Ca2Si3O8 (space group P2_1/c, monoclinic) / HSE / computed direct gap E_g^dir 5.99 eV / mass density 2.26 g/cm^3 / decomposition energy (negative if stable) 25 meV per atom
NaSr5Ir4O18 (space group P1) / r²SCAN / largest atomic magnetic moment 0.95 Bohr magnetons / volume magnetization μ_0M 0.00 T / E(lowest non-FM order) − E(FM) -49.7 meV per magnetic atom
HfNi4Cu (space group R3m, rhombohedral) / r²SCAN / root-mean-square Fermi speed ⟨v_F²⟩^(1/2) 2.50 10⁵ m/s / ħω_p,a 3.16 eV / ħω_p,b 3.16 eV / plasma frequency ω_p along c 2.67 eV
WGe (space group P4/mmm, tetragonal), (001) surface / r²SCAN / non-dissociative H2O adsorption energy with the r2SCAN functional -0.27 eV
ordered In0.5Al0.5Sb (space group P-4m2, tetragonal) / r²SCAN+rVV10 / volume per atom 31.8 Å³ per atom
CdSiP2 (space group Pna2_1, orthorhombic) / r²SCAN+rVV10 / mass density 3.98 g/cm^3 / decomposition energy (negative if stable) -118 meV per atom / E_coh per atom 3.59 eV per atom; vs experimental value: CdSiP2 (chalcopyrite, I-42d): density = 4 g/cm³
CrVO4-III / r²SCAN+U / volume per atom 11.5 Å³ per atom; vs experimental value: volume = 11.38 Å³/atom (diffraction)
Ti2NCl2 MXene / r²SCAN / volume per atom 15.8 Å³ per atom
SnP4O11 (space group C2/m, monoclinic) / r²SCAN+rVV10 / net magnetization 0.00 μB/atom
Ho2MgGeO6 (space group Pca21) / HSE (remark: 4f levels left out) / computed energy band gap 4.78 eV
Na2Mg5Al18O32F2 (space group R3m, rhombohedral) / HSE / computed direct gap E_g^dir 5.60 eV
Si2O(BO3)2 (space group Cm), (010) surface / r²SCAN+rVV10 / surface energy γ 0.73 J/m^2
Yb3IrC4 (space group C2/m, monoclinic) / r²SCAN+rVV10 / mass density 10.46 g/cm^3 / decomposition energy (negative if stable) 28 meV per atom / E_coh per atom 6.04 eV per atom / D(E_F) 0.53 per eV per atom
CsV9Sn7Sb4 (space group P6/mmm, hexagonal) / r²SCAN+rVV10 / net magnetization 0.05 μB/atom
KLaTe2 (space group R-3m, rhombohedral), (10-14) surface / r²SCAN+rVV10 / surface energy γ 0.39 J/m^2
Zr3Ru4Bi (space group Im-3m, cubic), (111) surface / r²SCAN+rVV10 / surface energy γ 2.08 J/m^2
KAc3GeTe3 (space group P2_1/m, monoclinic) / r²SCAN+rVV10 / formation energy -1.59 eV per atom
orthorhombic Na2CrO4 (space group Cmcm, orthorhombic) / revTPSS / net magnetization 0.00 μB/atom
La3CS2 (space group I4/mmm, tetragonal), (001) surface / r²SCAN+rVV10 / work function Φ 2.94 eV
TlInCl2 (space group P2_13, cubic) / HSE / computed energy band gap 2.82 eV
K2WO4 (space group C2/m, monoclinic) / r²SCAN / mass density 4.24 g/cm^3 / decomposition energy (negative if stable) -105 meV per atom / E_coh per atom 5.38 eV per atom; vs experimental value: density = 4.208 g/cm³ (monoclinic)
Lu2HgSe2S2 (space group R-3m), (0001) surface / DD-RSH-CAM, as a correction to r²SCAN+rVV10 (remark: the crystal distorts in a learned potential) / IP (DD-RSH-CAM) 7.59 eV / depth of the DD-RSH-CAM conduction band minimum below the vacuum level 5.06 eV
CaTh2N3 (space group P-3m1, trigonal) / r²SCAN+rVV10 / E_surf for the lowest-energy termination of the most easily formed face 1.08 J/m^2 / electron work function for the energetically most favorable surface orientation and termination 2.46 eV
TiVMoN3 (space group P-62c, hexagonal), (10-10) surface / r²SCAN / surface energy γ 3.25 J/m^2